DFT results

When Cd4SSeTe2 (Pm) (ε_[010] = +0.5%, uniaxial) is calculated with PBE, the volume is 32 Å3/atom. We ran MACE-MPA-0 (machine-learned potential) on Nb2Mo3 (C2/m) and found that its volume is 17 Å3/atom. We ran PBEsol on Al6MoO12 (R-3) and found that its volume is 9 Å3/atom. We ran LDA on hafnium molybdenum carbide (HfMoC2) (R-3m) and found that its volume is 11 Å3/atom. When RhCuAl4 (P4/mmm) is calculated with SevenNet-l3i5 (machine-learned potential), the volume is 17 Å3/atom. We ran PBE on Zn3Ge3P4F4 (Imm2) (at 3 GPa) and found that its volume is 17 Å3/atom. When MnAl (Pm-3m) is calculated with SevenNet-l3i5 (machine-learned potential), the volume is 13 Å3/atom. When Sn2Te3S (R-3m) is calculated with r²SCAN, the volume is 32 Å3/atom. When intermetallic LaNi2Sn2 (I4/mmm) (at 8 GPa) is calculated with MACE-MPA-0 (machine-learned potential), the volume is 20 Å3/atom. When Cd2PF (R-3m) (at 2.5 GPa) is calculated with PBEsol, the volume is 16 Å3/atom. When Fe3Co2Ni2 (Cm) (+1.5% biaxial strain in the (010) plane) is calculated with EAM (force field), the volume is 12 Å3/atom. We ran SevenNet-0+D3(BJ) (machine-learned potential) on BiLaO3 (Pmm2) and found that its volume is 18 Å3/atom. When Hf3N2O3 (Cmcm) is calculated with PBE, the volume is 14 Å3/atom. When GaAlO3 (I4/mcm) (at 16 GPa) is calculated with PET-OMat-S (machine-learned potential), the volume is 9 Å3/atom. In experiments on Pd (Fm-3m), the volume is 14.71 Å³/atom (diffraction). When hcp Pd is calculated with MEAM (force field), the volume is 15 Å3/atom. When unstrained LaAlO3 (Pm-3m) is measured, the volume is 11.08 Å³/atom (diffraction). When cubic LaAlO3 (Pm-3m) (ε_[111] = -1.5%, uniaxial) is calculated with LDA, the volume is 10 Å3/atom. When B2 ErZn (Pm-3m) (+1% uniaxial strain along [110]) is calculated with PET-OMat-S (machine-learned potential), the volume is 22 Å3/atom. When yttrium gallium aluminum nitride (YGaAlN3) (P1) is calculated with PBEsol, the volume is 13 Å3/atom. When gallium aluminum nitride (GaAlN2) (Cm) (Cm-ordered, unlike-pair fraction 44%) is calculated with PBE, the volume is 11 Å3/atom. We ran PET-OMAD-S (machine-learned potential) on hafnium zirconium titanium nitride (HfZrTi2N4) (R3m) (+1% isotropic strain within the (0001) plane) and found that its volume is 11 Å3/atom. When magnesium tin arsenide (Mg2Sn2As3) (R3m) (-3% isotropic strain within the (10-10) plane) is calculated with PET-OMAD-S (machine-learned potential), the volume is 22 Å3/atom. When Zr3Si3N8 (R3) is calculated with MACE-MPA-0 (machine-learned potential), the volume is 12 Å3/atom. We ran PBE+U on Li3Fe2NiO6 (C2/m) and found that its volume is 9 Å3/atom. We ran r²SCAN on Hf3Zr2N5 (R-3m) (-2% uniaxial strain along [1-100]) and found that its volume is 12 Å3/atom.